C7H6ClN3O4S2 (space group P1), +1% biaxial strain in the (001) plane by HSE06+D3 => volume 11.5 Å³ per atom [expt.: unstrained C7H6ClN3O4S2 (P1): volume = 11.34 Å³/atom (130 K, diffraction)]
Ge5STe4 (space group R-3m) by r²SCAN => lattice constant a 4.147 Å, lattice constant c 50.51 Å, density 5.998 g/cm³, mean distance to the nearest neighbour 2.910 Å